Formula & Symmetry & System & Functional & Remark & Highest optical phonon frequency at Γ [cm⁻¹] & experimental value \\
\hline
B2 BrCs & - & - & DFT-LDA & without LO-TO splitting & 82 & highest zone-centre phonon 76.39 cm⁻¹ (measured phonon dispersion) \\
N$_2$O$_2$Te$_3$ & #15 & - & rVV10 & without LO-TO splitting & 754 & - \\
InGa5B2Sb8 & R3m & -3% uniaxial strain along [11-20] & MACE-MPA-0+D3(BJ) (machine-learned potential) & without LO-TO splitting & 487 & - \\
AsLa$_2$Se & #123 & - & HSE06 hybrid DFT & without LO-TO splitting & 178 & - \\
Ge$_2$Hf$_3$SiW$_3$ & #189 & on the lattice of Ti3W3Ge2Si & MACE-MPA-0 (machine-learned potential) & without LO-TO splitting & 489 & - \\
CuNbO$_3$ & #12 & +3% biaxial strain in the (100) plane & r²SCAN+D3(BJ)-ATM & without LO-TO splitting & 885 & - \\
La2Al2O2Se3S & Pmc21 & - & HISS & without LO-TO splitting & 831 & - \\
TiNi2P2 & P-3m1 & - & HSE06 hybrid DFT & without LO-TO splitting & 392 & - \\